Calculated properties

Calculations on B2 RuGa (Pm-3m) with LAK yield a spin moment of ruthenium of 0.30 μ_B.

As measured, Ba4O10Ru3 (Cmce) has an ordered moment of 1 μB (for Ru, neutron powder diffraction). With B3LYP, we obtain for orthorhombic Ba<sub>4</sub>O<sub>10</sub>Ru<sub>3</sub> (Cmce, orthorhombic) a spin moment of ruthenium of 1.22 μ_B.

Calculations on tetragonal ruthenium dioxide (P4<sub>2</sub>/mnm, tetragonal) with DFT (PBE) yield a spin moment of ruthenium of 0.00 μ_B.

With r2SCAN+D4, we obtain for 9R-barium ruthenate (R-3m, rhombohedral) a spin moment of ruthenium of 0.86 μ_B.

With DFT-LDA, we obtain for layered perovskite Sr2RuO4 (I4/mmm) a spin moment of ruthenium of 0.00 μ_B.